First-principles data

formula; symmetry; case; functional; remark; result; experiment
NbGeSe; P4/nmm; -; r2SCAN+D3(BJ); doubtful: the cells may differ in a second way, such as a distortion that only some of them made, so their differences needn't come from the stated change; "unit-cell parameter a 3.590 Å; unit-cell parameter c 8.176 Å; mass per unit volume 7.705 g/cm³; ⟨dNN⟩ 2.662 Å; avg. distance from Ge to its 8 NNs 2.619 Å"; -
β-CdP2; P43212; -; r²SCAN; -; "unit-cell parameter a 5.316 Å; unit-cell parameter c 19.85 Å; mass per unit volume 4.129 g/cm³; ⟨dNN⟩ 2.298 Å"; "a = 5.283, c = 19.808 Å (diffraction); CdP2 (α, Pna21): density 4.19 g/cm³ (single crystal, directly measured density)"
cubic SrF2; Fm-3m; -; HSE06; -; "unit-cell parameter a 5.821 Å; mass per unit volume 4.231 g/cm³; ⟨dNN⟩ 2.520 Å; avg. distance from Sr to its 8 NNs 2.520 Å"; a = 5.802 Å (fluorite, powder, raw material, X-ray diffraction), density 4.24 g/cm³ (293 K)
GeSi3C6; Cm; at 10 GPa; r²SCAN; -; "unit-cell parameter a 16.54 Å; cell length b 2.779 Å; unit-cell parameter c 4.195 Å; mass per unit volume 4.064 g/cm³; ⟨dNN⟩ 1.695 Å"; -
CsO; Immm; -; GGA-PBEsol; -; "unit-cell parameter a 4.289 Å; cell length b 6.359 Å; unit-cell parameter c 7.446 Å; mass per unit volume 4.870 g/cm³; ⟨dNN⟩ 2.205 Å"; a = 4.322, b = 6.43, c = 7.517 Å (diffraction, on the paper's own axes), density 4.74 g/cm³ (powder, X-ray density)
Ca1 Co2 Si2; I4/mmm; -; r²SCAN; -; "unit-cell parameter a 3.866 Å; unit-cell parameter c 9.881 Å; mass per unit volume 4.816 g/cm³; ⟨dNN⟩ 2.406 Å; min. Si–1NN distance 2.249 Å; maximum distance from Si to its first-shell neighbors 2.249 Å"; a = 3.916, c = 9.918 Å (X-ray diffraction)
Pt5 Sn1; P1̄; -; r²SCAN; -; "unit-cell parameter a 4.049 Å; cell length b 4.823 Å; unit-cell parameter c 5.645 Å; mass per unit volume 18.96 g/cm³; ⟨dNN⟩ 2.794 Å; avg. distance from Sn to its 12 NNs 2.831 Å"; -
Al1 Zn3; R3̄m; under biaxial strain of -1.5% in the (0001) plane; r²SCAN; -; "unit-cell parameter a 5.500 Å; unit-cell parameter c 6.797 Å; mass per unit volume 6.242 g/cm³; ⟨dNN⟩ 2.750 Å; min. Zn–1NN distance 2.750 Å; maximum distance from Zn to its first-shell neighbors 2.767 Å"; -
VIr; C2/m; -; r²SCAN; -; "unit-cell parameter a 3.874 Å; cell length b 3.872 Å; unit-cell parameter c 3.638 Å; mass per unit volume 14.80 g/cm³; ⟨dNN⟩ 2.656 Å; avg. distance from Ir to its 12 NNs 2.684 Å"; -
Al1 Cl6 Ru1; R3̄m; -; r2SCAN+rVV10; not the ground state; "unit-cell parameter a 11.89 Å; unit-cell parameter c 5.911 Å; mass per unit volume 2.344 g/cm³; ⟨dNN⟩ 2.332 Å; min. Cl–1NN distance 2.327 Å; maximum distance from Cl to its first-shell neighbors 2.360 Å"; -
Sn2PbSi; I-42d; +2% uniaxial strain along [110]; r²SCAN; -; "unit-cell parameter a 6.455 Å; unit-cell parameter c 12.51 Å; mass per unit volume 6.024 g/cm³; ⟨dNN⟩ 2.696 Å; min. Sn–1NN distance 2.626 Å; maximum distance from Sn to its first-shell neighbors 2.924 Å"; -
Ba2 Rh2 Zn1; R3̄m; under biaxial strain of -1.6% in the (0001) plane; r²SCAN; -; "unit-cell parameter a 4.440 Å; unit-cell parameter c 28.33 Å; mass per unit volume 5.624 g/cm³; ⟨dNN⟩ 2.653 Å; min. Rh–1NN distance 2.571 Å; maximum distance from Rh to its first-shell neighbors 2.776 Å"; -
Ca1 In2 O6 Ti1; R3; -; r²SCAN; -; "unit-cell parameter a 5.448 Å; unit-cell parameter c 14.53 Å; mass per unit volume 5.517 g/cm³; ⟨dNN⟩ 2.040 Å"; -
t-HfO₂; -; -; r²SCAN; -; "unit-cell parameter a 3.561 Å; unit-cell parameter c 5.173 Å; mass per unit volume 10.65 g/cm³; ⟨dNN⟩ 2.051 Å; min. Hf–1NN distance 2.051 Å; maximum distance from Hf to its first-shell neighbors 2.373 Å"; HfO2 (phase not stated): density 10.2 g/cm³
Al2 As2 In3 P3; Imm2; under biaxial strain of +1% in the (001) plane; HSE06; -; "unit-cell parameter a 4.139 Å; cell length b 4.149 Å; unit-cell parameter c 28.78 Å; mass per unit volume 4.308 g/cm³; ⟨dNN⟩ 2.499 Å; min. P–1NN distance 2.418 Å"; -
S2 Se4 Sn2 Ti1; C2/m; -; r2SCAN+D3(BJ); -; "unit-cell parameter a 13.66 Å; cell length b 3.678 Å; unit-cell parameter c 8.939 Å; mass per unit volume 5.108 g/cm³; ⟨dNN⟩ 2.579 Å; conventional unit cell angle β 105.7 degrees"; -
Ga1 Rh1 Zn2; P6₃/mmc; -; r²SCAN; -; "unit-cell parameter a 4.180 Å; unit-cell parameter c 7.986 Å; mass per unit volume 8.337 g/cm³; ⟨dNN⟩ 2.504 Å"; -
Ac2 Te6 Tl3 Y1; C2/m; under biaxial strain of +2% in the (010) plane; HSE06; -; "unit-cell parameter a 8.290 Å; cell length b 13.88 Å; unit-cell parameter c 8.757 Å; mass per unit volume 6.674 g/cm³; ⟨dNN⟩ 3.261 Å; min. Te–1NN distance 3.128 Å"; -
As2 Ca1; P2₁/m; -; GGA-PBEsol; -; "unit-cell parameter a 4.354 Å; cell length b 3.774 Å; unit-cell parameter c 8.192 Å; mass per unit volume 4.760 g/cm³; ⟨dNN⟩ 2.692 Å; conventional unit cell angle β 100.1 degrees"; -
Ca1 La1 Ru2 Sn2; P4mm; -; r²SCAN; -; "unit-cell parameter a 4.591 Å; unit-cell parameter c 6.977 Å; mass per unit volume 6.983 g/cm³; ⟨dNN⟩ 2.818 Å; avg. distance from Ru to its 4 NNs 2.684 Å"; -
Cu1 Pt1 Te4; P2/m; -; r²SCAN; -; "unit-cell parameter a 5.308 Å; cell length b 3.993 Å; unit-cell parameter c 7.136 Å; mass per unit volume 8.447 g/cm³; ⟨dNN⟩ 2.672 Å; avg. distance from Pt to its 6 NNs 2.701 Å"; -
CH₂N₄; P1; under 4 GPa pressure; rVV10; -; "unit-cell parameter a 3.292 Å; cell length b 4.417 Å; unit-cell parameter c 4.859 Å; mass per unit volume 1.897 g/cm³; ⟨dNN⟩ 1.174 Å; min. N–1NN distance 1.068 Å"; CH2N4 (P1): a = 3.725, b = 4.773, c = 4.936 Å (293 K, X-ray diffraction, on the paper's own axes)
Mo3 S3 Se2 Te1; Cm; under biaxial strain of -1.5% in the (001) plane; r2SCAN+D3(BJ); -; "unit-cell parameter a 16.68 Å; cell length b 3.226 Å; unit-cell parameter c 6.835 Å; mass per unit volume 6.285 g/cm³; ⟨dNN⟩ 2.450 Å; min. S–1NN distance 2.384 Å"; -
Cr5Cu; P2/m; -; r²SCAN; -; "unit-cell parameter a 3.971 Å; cell length b 2.897 Å; unit-cell parameter c 6.258 Å; mass per unit volume 7.865 g/cm³; ⟨dNN⟩ 2.431 Å; avg. distance from Cu to its 14 NNs 2.619 Å"; -